According to PET-OMat, harmonic (on a structure that the potential relaxed and DFT didn't), LaNi5H3 (P6mm) (element: H) has a lowest Γ-point optical phonon frequency from a machine-learned potential (negative if imaginary) of 62 cm-1, an ω_max(Γ) (MLIP, no LO-TO splitting) of 1535 cm-1, a lowest cell-doubling zone-boundary phonon frequency (MLIP, imaginary modes shown as negative) of 37 cm-1, a MLIP minimum phonon frequency ω_min (negative if imaginary, otherwise 0) of 0 cm-1, a highest phonon frequency from a machine-learned interatomic potential of 1541 cm-1 and an average vibrational frequency calculated with a machine-learned force field of 454 cm-1. At the a learned potential, harmonic, on a structure that the potential relaxed and DFT didn't level, Cs2CaPbF6 (Fm-3m) shows a lowest Γ-point optical phonon frequency from a machine-learned potential (negative if imaginary) of -34 cm-1, an ω_max(Γ) (MLIP, no LO-TO splitting) of 458 cm-1, a lowest cell-doubling zone-boundary phonon frequency (MLIP, imaginary modes shown as negative) of -19 cm-1, a MLIP minimum phonon frequency ω_min (negative if imaginary, otherwise 0) of -34 cm-1 and a highest phonon frequency from a machine-learned interatomic potential of 467 cm-1. According to PET-MAD, harmonic, on a structure that the potential relaxed and DFT didn't, ThRu2 (P63/mmc) has a lowest Γ-point optical phonon frequency from a machine-learned potential (negative if imaginary) of 20 cm-1, an ω_max(Γ) (MLIP, no LO-TO splitting) of 225 cm-1, a lowest cell-doubling zone-boundary phonon frequency (MLIP, imaginary modes shown as negative) of 18 cm-1, a MLIP minimum phonon frequency ω_min (negative if imaginary, otherwise 0) of 0 cm-1, a highest phonon frequency from a machine-learned interatomic potential of 226 cm-1 and an average vibrational frequency calculated with a machine-learned force field of 118 cm-1. At the a learned potential, harmonic, on a structure that the potential relaxed and DFT didn't level, W2Te3O15 (R-3c) (element: Te) shows a lowest Γ-point optical phonon frequency from a machine-learned potential (negative if imaginary) of 74 cm-1, an ω_max(Γ) (MLIP, no LO-TO splitting) of 1003 cm-1, a lowest cell-doubling zone-boundary phonon frequency (MLIP, imaginary modes shown as negative) of 37 cm-1, a MLIP minimum phonon frequency ω_min (negative if imaginary, otherwise 0) of 0 cm-1, a highest phonon frequency from a machine-learned interatomic potential of 1003 cm-1 and an average vibrational frequency calculated with a machine-learned force field of 423 cm-1. At the a learned potential, harmonic, on a structure that the potential relaxed and DFT didn't level, Ti2NiH2 (I4/mmm) (element: H) shows a lowest Γ-point optical phonon frequency from a machine-learned potential (negative if imaginary) of 179 cm-1, an ω_max(Γ) (MLIP, no LO-TO splitting) of 1347 cm-1, a lowest cell-doubling zone-boundary phonon frequency (MLIP, imaginary modes shown as negative) of 13 cm-1, a MLIP minimum phonon frequency ω_min (negative if imaginary, otherwise 0) of -47 cm-1 and a highest phonon frequency from a machine-learned interatomic potential of 1353 cm-1. At the a learned potential, harmonic, on a structure that the potential relaxed and DFT didn't level, BaPbBr2Cl2 (Pmc21) shows a lowest Γ-point optical phonon frequency from a machine-learned potential (negative if imaginary) of -22 cm-1, an ω_max(Γ) (MLIP, no LO-TO splitting) of 204 cm-1, a lowest cell-doubling zone-boundary phonon frequency (MLIP, imaginary modes shown as negative) of -19 cm-1, a MLIP minimum phonon frequency ω_min (negative if imaginary, otherwise 0) of -22 cm-1 and a highest phonon frequency from a machine-learned interatomic potential of 226 cm-1. According to a learned potential, harmonic, on a structure that the potential relaxed and DFT didn't, Cs2HgS2 (I4/mmm) has a lowest Γ-point optical phonon frequency from a machine-learned potential (negative if imaginary) of 19 cm-1, an ω_max(Γ) (MLIP, no LO-TO splitting) of 384 cm-1, a lowest cell-doubling zone-boundary phonon frequency (MLIP, imaginary modes shown as negative) of 9 cm-1, a MLIP minimum phonon frequency ω_min (negative if imaginary, otherwise 0) of 0 cm-1, a highest phonon frequency from a machine-learned interatomic potential of 415 cm-1 and an average vibrational frequency calculated with a machine-learned force field of 115 cm-1. At the a learned potential, harmonic, on a structure that the potential relaxed and DFT didn't level, Zr2NCl2 (P-3m1) shows a lowest Γ-point optical phonon frequency from a machine-learned potential (negative if imaginary) of 139 cm-1, an ω_max(Γ) (MLIP, no LO-TO splitting) of 586 cm-1, a lowest cell-doubling zone-boundary phonon frequency (MLIP, imaginary modes shown as negative) of 18 cm-1, a MLIP minimum phonon frequency ω_min (negative if imaginary, otherwise 0) of 0 cm-1, a highest phonon frequency from a machine-learned interatomic potential of 588 cm-1 and an average vibrational frequency calculated with a machine-learned force field of 267 cm-1. At the a learned potential, harmonic, on a structure that the potential relaxed and DFT didn't level, KNaCa2B2O6 (P-6m2) shows a lowest Γ-point optical phonon frequency from a machine-learned potential (negative if imaginary) of -126 cm-1, an ω_max(Γ) (MLIP, no LO-TO splitting) of 1242 cm-1, a lowest cell-doubling zone-boundary phonon frequency (MLIP, imaginary modes shown as negative) of -124 cm-1, a MLIP minimum phonon frequency ω_min (negative if imaginary, otherwise 0) of -126 cm-1 and a highest phonon frequency from a machine-learned interatomic potential of 1381 cm-1. At the a learned potential, harmonic, on a structure that the potential relaxed and DFT didn't level, Cs2SiSb2 (Ibam) shows a lowest Γ-point optical phonon frequency from a machine-learned potential (negative if imaginary) of 40 cm-1, an ω_max(Γ) (MLIP, no LO-TO splitting) of 366 cm-1, a lowest cell-doubling zone-boundary phonon frequency (MLIP, imaginary modes shown as negative) of 9 cm-1, a MLIP minimum phonon frequency ω_min (negative if imaginary, otherwise 0) of 0 cm-1, a highest phonon frequency from a machine-learned interatomic potential of 368 cm-1 and an average vibrational frequency calculated with a machine-learned force field of 119 cm-1. According to a learned potential, harmonic, on a structure that the potential relaxed and DFT didn't, LiHf6Be22 (Fm-3m) has a lowest Γ-point optical phonon frequency from a machine-learned potential (negative if imaginary) of 71 cm-1, an ω_max(Γ) (MLIP, no LO-TO splitting) of 628 cm-1, a lowest cell-doubling zone-boundary phonon frequency (MLIP, imaginary modes shown as negative) of 52 cm-1, a MLIP minimum phonon frequency ω_min (negative if imaginary, otherwise 0) of 0 cm-1, a highest phonon frequency from a machine-learned interatomic potential of 632 cm-1 and an average vibrational frequency calculated with a machine-learned force field of 403 cm-1. According to a learned potential, harmonic, on a structure that the potential relaxed and DFT didn't, BaNbO2N (P4/nmm) has a lowest Γ-point optical phonon frequency from a machine-learned potential (negative if imaginary) of 94 cm-1, an ω_max(Γ) (MLIP, no LO-TO splitting) of 823 cm-1, a lowest cell-doubling zone-boundary phonon frequency (MLIP, imaginary modes shown as negative) of 66 cm-1, a MLIP minimum phonon frequency ω_min (negative if imaginary, otherwise 0) of 0 cm-1, a highest phonon frequency from a machine-learned interatomic potential of 935 cm-1 and an average vibrational frequency calculated with a machine-learned force field of 322 cm-1. According to a learned potential, harmonic, on a structure that the potential relaxed and DFT didn't, LaPt2AuIn4 (P4/mmm) (element: La) has a lowest Γ-point optical phonon frequency from a machine-learned potential (negative if imaginary) of 44 cm-1, an ω_max(Γ) (MLIP, no LO-TO splitting) of 174 cm-1, a lowest cell-doubling zone-boundary phonon frequency (MLIP, imaginary modes shown as negative) of 22 cm-1, a MLIP minimum phonon frequency ω_min (negative if imaginary, otherwise 0) of 0 cm-1, a highest phonon frequency from a machine-learned interatomic potential of 192 cm-1 and an average vibrational frequency calculated with a machine-learned force field of 106 cm-1. At the a learned potential, harmonic, on a structure that the potential relaxed and DFT didn't level, Ba3Au2 (P4/mbm) shows a lowest Γ-point optical phonon frequency from a machine-learned potential (negative if imaginary) of 40 cm-1, an ω_max(Γ) (MLIP, no LO-TO splitting) of 103 cm-1, a lowest cell-doubling zone-boundary phonon frequency (MLIP, imaginary modes shown as negative) of 24 cm-1, a MLIP minimum phonon frequency ω_min (negative if imaginary, otherwise 0) of 0 cm-1, a highest phonon frequency from a machine-learned interatomic potential of 103 cm-1 and an average vibrational frequency calculated with a machine-learned force field of 62 cm-1. According to a learned potential, harmonic, on a structure that the potential relaxed and DFT didn't, ScZr (Pm-3m) has a lowest Γ-point optical phonon frequency from a machine-learned potential (negative if imaginary) of 189 cm-1, an ω_max(Γ) (MLIP, no LO-TO splitting) of 189 cm-1, a lowest cell-doubling zone-boundary phonon frequency (MLIP, imaginary modes shown as negative) of -112 cm-1, a MLIP minimum phonon frequency ω_min (negative if imaginary, otherwise 0) of -112 cm-1 and a highest phonon frequency from a machine-learned interatomic potential of 191 cm-1. According to a learned potential, harmonic, on a structure that the potential relaxed and DFT didn't, KNa2B3O6 (P-1) (element: Na) has a lowest Γ-point optical phonon frequency from a machine-learned potential (negative if imaginary) of 72 cm-1, an ω_max(Γ) (MLIP, no LO-TO splitting) of 1575 cm-1, a lowest cell-doubling zone-boundary phonon frequency (MLIP, imaginary modes shown as negative) of 40 cm-1, a MLIP minimum phonon frequency ω_min (negative if imaginary, otherwise 0) of 0 cm-1, a highest phonon frequency from a machine-learned interatomic potential of 1581 cm-1 and an average vibrational frequency calculated with a machine-learned force field of 527 cm-1. According to a learned potential, harmonic, on a structure that the potential relaxed and DFT didn't, Cu2P2SeS (P21) has a lowest Γ-point optical phonon frequency from a machine-learned potential (negative if imaginary) of 51 cm-1, an ω_max(Γ) (MLIP, no LO-TO splitting) of 501 cm-1, a lowest cell-doubling zone-boundary phonon frequency (MLIP, imaginary modes shown as negative) of 39 cm-1, a MLIP minimum phonon frequency ω_min (negative if imaginary, otherwise 0) of 0 cm-1, a highest phonon frequency from a machine-learned interatomic potential of 512 cm-1 and an average vibrational frequency calculated with a machine-learned force field of 229 cm-1. According to a learned potential, harmonic, on a structure that the potential relaxed and DFT didn't, Na2MgSiS4 (Pc) has a lowest Γ-point optical phonon frequency from a machine-learned potential (negative if imaginary) of 67 cm-1, an ω_max(Γ) (MLIP, no LO-TO splitting) of 560 cm-1, a lowest cell-doubling zone-boundary phonon frequency (MLIP, imaginary modes shown as negative) of -23 cm-1, a MLIP minimum phonon frequency ω_min (negative if imaginary, otherwise 0) of -23 cm-1 and a highest phonon frequency from a machine-learned interatomic potential of 582 cm-1. At the PET-MAD, harmonic (on a structure that the potential relaxed and DFT didn't) level, Ac2Ni2Cl (P-6m2) (element: Cl) shows a lowest Γ-point optical phonon frequency from a machine-learned potential (negative if imaginary) of 44 cm-1, an ω_max(Γ) (MLIP, no LO-TO splitting) of 210 cm-1, a lowest cell-doubling zone-boundary phonon frequency (MLIP, imaginary modes shown as negative) of 19 cm-1, a MLIP minimum phonon frequency ω_min (negative if imaginary, otherwise 0) of 0 cm-1, a highest phonon frequency from a machine-learned interatomic potential of 210 cm-1 and an average vibrational frequency calculated with a machine-learned force field of 100 cm-1. At the a learned potential, harmonic, on a structure that the potential relaxed and DFT didn't level, Y3ZrH12 (P-6m2) shows a lowest Γ-point optical phonon frequency from a machine-learned potential (negative if imaginary) of 67 cm-1, an ω_max(Γ) (MLIP, no LO-TO splitting) of 1503 cm-1, a lowest cell-doubling zone-boundary phonon frequency (MLIP, imaginary modes shown as negative) of -140 cm-1, a MLIP minimum phonon frequency ω_min (negative if imaginary, otherwise 0) of -278 cm-1 and a highest phonon frequency from a machine-learned interatomic potential of 1586 cm-1. At the PET-MAD, harmonic (on a structure that the potential relaxed and DFT didn't) level, Ta3H8 (Pm-3m) (element: H) shows a lowest Γ-point optical phonon frequency from a machine-learned potential (negative if imaginary) of 137 cm-1, an ω_max(Γ) (MLIP, no LO-TO splitting) of 1484 cm-1, a lowest cell-doubling zone-boundary phonon frequency (MLIP, imaginary modes shown as negative) of 74 cm-1, a MLIP minimum phonon frequency ω_min (negative if imaginary, otherwise 0) of 0 cm-1, a highest phonon frequency from a machine-learned interatomic potential of 1513 cm-1 and an average vibrational frequency calculated with a machine-learned force field of 980 cm-1. As measured, SnGeS3 (P21/c) has a highest zone-centre phonon of 432 cm⁻¹ (single crystal, 4.2 K, unpolarised Raman scattering). At the a learned potential, harmonic, on a structure that the potential relaxed and DFT didn't level, SnGeS3 (C2/c) shows a lowest Γ-point optical phonon frequency from a machine-learned potential (negative if imaginary) of -35 cm-1, an ω_max(Γ) (MLIP, no LO-TO splitting) of 427 cm-1, a lowest cell-doubling zone-boundary phonon frequency (MLIP, imaginary modes shown as negative) of 16 cm-1, a MLIP minimum phonon frequency ω_min (negative if imaginary, otherwise 0) of -35 cm-1 and a highest phonon frequency from a machine-learned interatomic potential of 447 cm-1. At the PET-MAD, harmonic (on a structure that the potential relaxed and DFT didn't) level, Li6BaPd (Cm) (element: Ba) shows a lowest Γ-point optical phonon frequency from a machine-learned potential (negative if imaginary) of 55 cm-1, an ω_max(Γ) (MLIP, no LO-TO splitting) of 392 cm-1, a lowest cell-doubling zone-boundary phonon frequency (MLIP, imaginary modes shown as negative) of 20 cm-1, a MLIP minimum phonon frequency ω_min (negative if imaginary, otherwise 0) of 0 cm-1, a highest phonon frequency from a machine-learned interatomic potential of 404 cm-1 and an average vibrational frequency calculated with a machine-learned force field of 192 cm-1. Experimentally, CaCO3 (Pnma) has a highest zone-centre phonon of 1575 cm⁻¹ (298 K, Raman spectroscopy). At the PET-OMAD, harmonic (on a structure that the potential relaxed and DFT didn't) level, calcium carbonate (CaCO3) (R32) shows a lowest Γ-point optical phonon frequency from a machine-learned potential (negative if imaginary) of 93 cm-1, an ω_max(Γ) (MLIP, no LO-TO splitting) of 1391 cm-1, a lowest cell-doubling zone-boundary phonon frequency (MLIP, imaginary modes shown as negative) of 18 cm-1, a MLIP minimum phonon frequency ω_min (negative if imaginary, otherwise 0) of 0 cm-1, a highest phonon frequency from a machine-learned interatomic potential of 1510 cm-1 and an average vibrational frequency calculated with a machine-learned force field of 526 cm-1.